- YGa3 (Pm-3m): DFT (LDA) D(E) averaged from about 0.2 eV below to about 0.2 eV above EF 0.395 states/eV per atom, average Fermi velocity 7.568 10⁵ m/s
- MoO₆V₃ (R3, #146), uniaxially strained by +2.4% along [0001]: AM05 net spin moment 0.31 Bohr magnetons per atom
- AuNSc₃ (Pm-3m, #221): PET-OMat-S (machine-learned potential) volume per atom 17.1 Å³/atom
- GeO₈Pb₂Si (Pm, #6): DFT (LDA) (remark: doubtful: it includes the strain energy of another functional's geometry) ΔHf -1.73 eV per atom
- AlB₃N₂P₂, nanosheet, biaxial in-plane strain ε = -1.5%: GFN1-xTB (tight binding) calculated direct gap Eg,dir 1.558 eV
- delta-gallium selenide (P6₃mc, #186), biaxially strained by -2.4% in the (0001) plane: HSE06@PBE calculated electronic band gap 1.91 eV; vs experimental value: GaSe (P63mc): band gap 2.3 eV (film, 3 layers, 77 K, scanning tunnelling spectroscopy)
- ordered Al₀.₂₅Ga₀.₇₅N (P3m1, #156), uniaxially strained by -1.5% along [11-20]: AM05 effective mass of electrons 0.20 m0
- Ga4Se3S (P3m1): rVV10 (remark: doubtful: it includes the strain energy of another functional's geometry) ΔHf -0.59 eV per atom
- fluorite-type tin dioxide: DFT (LDA) volume per atom 10.7 Å³/atom; vs experimental value: SnO2 (P42/mnm): volume 11.92 Å³/atom (diffraction)
- Al₈HfMn₄ (I4/mmm, #139): MACE-MPA-0 (machine-learned potential) shear modulus (VRH average) 77.73 GPa, aggregate Young's modulus Y (VRH) 189.3 GPa, elastic stiffness coefficient c11 273.9 GPa, elastic stiffness coefficient c12 44.21 GPa, elastic stiffness coefficient c13 49.43 GPa, elastic stiffness coefficient c33 187.0 GPa
- MoS₈TaW₂ (P3m1, #156): DFT (LDA) (remark: doubtful: it includes the strain energy of another functional's geometry) ΔHf -1.07 eV per atom
- ordered CdSe₀.₅Te₀.₅ (P3m1, #156), biaxially strained by +1.5% in the (0001) plane: PW91 calculated direct gap Eg,dir 0.280 eV